hybrid DFT (HSE06) run on Ca2SnCl6 (P-31m) finished: calculated min. direct gap = 4.47 eV
r2SCAN, of the electrons alone, at long wavelengths run on UNd2O6 (Immm, No. 71) finished: optical index n = 2.364, Δn = 0.117
r2SCAN+D4 run on La4O5Cl2 (R-3m) finished: heat of formation = -3.58 eV/atom
r2SCAN, from the Fermi surface run on TiP-type ZrAs finished: mean free-carrier plasma frequency ωpl = 2.95 eV
DFT-PBEsol run on CaLuAgS3 (C2/m) finished: mass density = 5.62 g/cc
DFT (r2SCAN) run on Al(SCN)Cl2 (Pmc21) finished: electronic contribution to the dielectric constant = 3.29
hybrid DFT (HSE06) run on o-HfO2 (Pca2_1, No. 29) finished: calculated min. direct gap = 6.35 eV, mass density = 10.46 g/cc, E_compound − E_competing phases = 24 meV/atom; vs lab value: HfO2 (monoclinic, P21/c): smallest direct gap = 5.61 eV (powder, 300 K, diffuse reflectance); HfO2 (phase not stated): density = 10.108 g/cm³ (X-ray diffraction)
r2SCAN, from the Fermi surface run on Tl2PdSr (Cmcm, No. 63) finished: mean free-carrier plasma frequency ωpl = 4.41 eV
DFT (r2SCAN) run on AlN finished: heat of formation = -1.63 eV/atom; vs lab value: formation enthalpy = -318 kJ/mol (hexagonal, 298 K)
hybrid DFT (HSE06) run on spinel Al2MgS4 finished: calculated min. direct gap = 3.54 eV; vs lab value: Al2MgS4 (Pnma): band gap = 4.33 eV (single crystal, 13 K, optical absorption)
DFT (r2SCAN) run on AuBaH3 (Pm-3m, No. 221) finished: E_compound − E_competing phases = 61 meV/atom, electronic density of states at the Fermi level N(EF) = 0.15 per eV per atom
r2SCAN, for the best-conducting or the mean polarisation run on CaHg2 (P6/mmm) finished: first plasmon energy Ep (best-conducting or mean polarisation) = 2.24 eV
r2SCAN+rVV10 run on YKS2 (R-3m, No. 166) finished: atomic volume = 25.5 Å³/atom; vs lab value: volume = 25.54 Å³/atom (293 K, diffraction)
r2SCAN+rVV10 run on GeTe (Pmc2_1, No. 26) finished: heat of formation = -0.04 eV/atom; vs lab value: GeTe (R3m): formation enthalpy = -33.4 kJ/mol (298 K)
DFT (r2SCAN) run on FeTe (Amm2) finished: magnetic moment = 0.00 Bohr magnetons per atom
DFT-PBEsol run on MoNbN (P4/nmm, No. 129) finished: logarithmic average phonon frequency ω_log = 25.7 meV, intrinsic London penetration depth = 42 nm, clean-limit coherence length = 1028 nm, Fermi-surface variation of the superconducting energy gap Δ = 266 %, λep⟨(ħω)²⟩ = 453 meV²
PBEsol, at 300 K with vibrations run on Rh6Mg5As6 (Im-3m, No. 229) finished: PBEsol volume at 300 K including vibrational effects = 16.30 Å³/atom
r2SCAN+rVV10 run on CsCdIn2 (Cmcm) finished: atomic volume = 38.8 Å³/atom
DFT (r2SCAN) run on Sr2In (Pnma) finished: spectral bandwidth of optical hyperbolicity = 0.00 eV, C*ab = 9, CIELAB lightness = 80, CIE a* = -6, CIELAB yellow-blue coordinate b* = 7, smallest principal plasma frequency ħω_p = 1.27 eV
DFT (r2SCAN) run on BeLi2Si (R3m, No. 160) finished: mass density = 1.53 g/cc, E_coh per atom = 3.09 eV/atom
hybrid DFT (HSE06) run on Ca5As3H (P63/mcm) finished: calculated band gap = 1.10 eV
derived from HSE06 and from r2SCAN's bands with HSE06's correction to the gap (with spin-orbit coupling) run on Dy2O2Te (I4/mmm, No. 139) (remark: 4f levels left out) finished: bandgap calculated with spin–orbit coupling (SOC) = 1.70 eV
DFT (r2SCAN) run on Pd5Cu4In (Cmmm) finished: mass density = 10.71 g/cc, E_coh per atom = 4.10 eV/atom, electronic density of states at the Fermi level N(EF) = 0.306 per eV per atom
DFT (r2SCAN) run on Er2CBi (P6_3/mmc, No. 194) finished: mass density = 10.55 g/cc, E_compound − E_competing phases = 10 meV/atom, electronic density of states at the Fermi level N(EF) = 0.25 per eV per atom
hybrid DFT (HSE06) run on Zn2MgLi3Sb3 (Imm2, No. 44) finished: calculated band gap = 1.46 eV
r2SCAN+rVV10 run on In4La4TeI (P-6m2, No. 187) finished: atomic volume = 32.0 Å³/atom
r2SCAN, of the electrons alone, at long wavelengths run on PbCsClF2 (P4mm, No. 99) finished: Δn = 0.195, optical index n = 1.732
DFT (r2SCAN) run on LuNaF4 (I4_1/amd, No. 141) finished: shear modulus of elasticity = 40 GPa, modulus of elasticity = 103 GPa
DFT (r2SCAN) run on Ga5Zn4Pd2Ca3 (Immm, No. 71) finished: magnetic moment = 0.00 Bohr magnetons per atom
DFT (r2SCAN) run on Rb2SnF6 (P-3m1) (remark: without LO-TO splitting) finished: highest optical phonon frequency at Γ = 564 cm⁻¹
derived from perturbation theory for the dielectric response (r2SCAN) run on SnBiSe2Br (C2/m, No. 12) finished: maximum refractive index n over all polarization directions = 3.99, mean Born effective charge Z* of bismuth = 5.27 e
DFT (r2SCAN) run on TiBa2O4 (Fmm2, No. 42) finished: heat of formation = -3.27 eV/atom; vs lab value: TiBa2O4 (P21/c): formation enthalpy = -2243 kJ/mol, or -3.3211 eV/atom (298 K)